Crystal, Symmetry, Functional, Calculated smallest valence-to-conduction band separation at the same k-point [eV], experiment
SrZnO2, Pnma, HSE06, 3.89, "SrZnO2 (Pnma): band gap = 3.95 eV (nanostructure, optical absorption edge)"
MgIn2Se3, P3m1, r²SCAN, 0.39, -